Simulation summary

YCeAg2Se4 in C2/m, no. 12; PBEsol; volume per atom 23.4 Å³ per atom
AlInB2Sb4 in P-4m2, +2% biaxial strain in the (110) plane; PBE; εzz (z normal to the (110) plane) -2.039 %
Sr2SnS4 in Ama2, -2.4% biaxial strain in the (010) plane; PBEsol; longest S–neighbour distance in the first coordination sphere 2.431 Å; εzz (z normal to the (010) plane) 2.146 %
Bi5AsSe3Te3 in P3m1, +3% biaxial strain in the (0001) plane; GFN1-xTB (tight binding); volume per atom 27.9 Å³ per atom
GeSi3 in R3m, no. 160, under biaxial strain of -3% in the (0001) plane; PET-OMat-S (machine-learned potential) (remark: without LO-TO splitting); highest-frequency Γ mode without LO–TO splitting 512 cm^-1 [experiment: Si0.75Ge0.25 (diamond-type random alloy, Fd-3m): highest zone-centre phonon 502 cm⁻¹ (film, 300 K, Raman scattering)]
Sc2GeHfO7 in Cm, no. 8, under biaxial strain of +1% in the (001) plane; revTPSS (remark: doubtful); electron band mass 1.52 mₑ
GeHfO4 in P21/m, no. 11; PBE; calculated energy gap 4.04 eV
O3-type TiNaS2; WC; total magnetic moment per atom 0.12 μB/atom
NaMgAs in P4/nmm; PBEsol; modulus of rigidity (Hill average) 21.20 GPa; Hill-averaged Young's modulus 53.03 GPa; stiffness matrix element C11 79.36 GPa; stiffness matrix element C12 6.61 GPa; stiffness matrix element C13 20.13 GPa
Mg4S2SeTe in P2/m, no. 10; PET-OMat-S (machine-learned potential); volume per atom 20.8 Å³ per atom
Ta2O5 in I4/mmm, no. 139; SevenNet-l3i5 (machine-learned potential) (remark: doubtful); ΔE relative to Pmm2 80.68 meV atom⁻¹
C15 Al2Y, under biaxial strain of -0.5% in the (001) plane; PET-MAD-S 1.6 (machine-learned potential); wavenumber of the lowest-lying optical phonon at the Brillouin zone centre (negative if imaginary) 144.2 cm^-1
BaMgTe2O7 in Ama2, +3% uniaxial strain along [100]; PBE; calculated direct gap Eg,dir 1.887 eV
MgZn3O4 in Pmm2, -0.8% uniaxial strain along [100]; PBEsol; calculated energy gap 1.29 eV [experiment: Mg0.25Zn0.75O (alloy, wurtzite, P63mc): band gap 3.8 eV (film, 300 K, optical absorption)]
Al2Ga2InP5 in Cm, no. 8; r2SCAN; hole effective mass (harmonic mean over directions) 0.307 mₑ
rock-salt HfN in Fm-3m, no. 225; PBE; volume per atom 11.6 Å³ per atom [experiment: volume 11.53 Å³/atom (diffraction)]